Task: estimate the HSE06 result for half-Heusler ScPdBi in F-43m, cubic.
Answer: computed energy band gap 0.35 eV

Q: What does GW (G₀W₀@r2SCAN) give for LiSi2N3 in P61, hexagonal?
A: The computed energy band gap is 6.48 eV.
As measured, LiSi2N3 (Cmc21) has an optical gap of 6.4 eV (the energy of exciton creation, at an unstated temperature, by diffuse reflectance).

Q: What does HSE06 give for Li4NbO5 in P-1, triclinic?
A: The computed energy band gap is 2.00 eV.

Q: What does an optimally tuned hybrid with spin-orbit coupling give for chalcopyrite CuGaSe2 in I-42d?
A: The computed energy band gap is 1.44 eV.
Measurements on CuGaSe2 (I-42d) find a band gap of 1.7 eV (chalcopyrite, 298 K).

Q: What does r2SCAN+rVV10 give for BiMo2O7(O3) in P21/m, monoclinic?
A: The computed energy band gap is 1.66 eV.

Q: What does DD-r2SCANH with spin-orbit coupling give for BaHfSe3 in Pnma?
A: The computed energy band gap is 1.28 eV.

Task: estimate the r²SCAN result for CuGaO3 in R3c, rhombohedral.
Answer: computed energy band gap 0.96 eV

Task: estimate the r2SCANh result for MgScHfTiO6 in R3, rhombohedral.
Answer: computed energy band gap 2.02 eV

Q: What does r2SCAN+U give for Gd2Ni2O5 in P21/c?
A: The computed energy band gap is 1.71 eV.

Task: estimate the r2SCAN+rVV10 result for Mo3Te5 in P63/mmc, hexagonal.
Answer: computed energy band gap 0.00 eV

Task: estimate the r2SCAN+rVV10 result for Zn2InCrS5 in Cm.
Answer: computed energy band gap 0.83 eV

Q: What does HSE06 give for Ba3WO6 in Fm-3m?
A: The computed energy band gap is 4.09 eV.

Task: estimate the HSE06 result for Y2Pd2O7 in Fd-3m, cubic.
Answer: computed energy band gap 2.66 eV

Q: What does HSE06 give for Li3S2 in R-3, rhombohedral?
A: The computed energy band gap is 2.87 eV.

Q: What does r2SCAN+rVV10 give for ScNiZn3Bi4 in R3m, rhombohedral?
A: The computed energy band gap is 0.00 eV.

Q: What does r²SCAN give for Mo7C2 in Pmn21, orthorhombic?
A: The computed energy band gap is 0.00 eV.

Task: estimate the r2SCAN+rVV10 result for YAu3S3 in R-3.
Answer: computed energy band gap 1.76 eV

Q: What does r²SCAN give for YAuF6 in P42/m?
A: The computed energy band gap is 2.96 eV.

Task: estimate the HSE06 result for Sr8Ru4WTeO24 in P2/m, monoclinic.
Answer: computed energy band gap 2.65 eV

Task: estimate the r²SCAN result for MnFeSe2 in I-42d, tetragonal.
Answer: computed energy band gap 0.53 eV

Task: estimate the GW (G₀W₀@HSE06) result for (NO2)2Zr4(NO3)(PO4)2(OH)F10 in P1, triclinic.
Answer: computed energy band gap 7.73 eV

Q: What does HSE06 give for Cs2Se in Fm-3m?
A: The computed energy band gap is 2.62 eV.

Task: estimate the r²SCAN result for Ta3GaC2 in P63/mmc.
Answer: computed energy band gap 0.00 eV

Task: estimate the HSE06 result for Na4B2O5 in C2/c, monoclinic.
Answer: computed energy band gap 5.67 eV